Simulation summary

r2SCAN predicts that the tetragonal BaAg$_2$SiS$_4$ (001) surface (I$\bar{4}$2m, tetragonal) (remark: may be polar) has a surface energy of 0.8 J/m2.
r2SCAN+rVV10 predicts that M'-YTaO$_4$ (P2/c, monoclinic) has a formation energy of -3.6 eV/atom. Experiment gives YTaO4 (P2/c) a formation enthalpy of -2067 kJ/mol, or -3.571 eV/atom (M' monoclinic, powder, 298 K, oxide melt solution calorimetry with literature oxide enthalpies).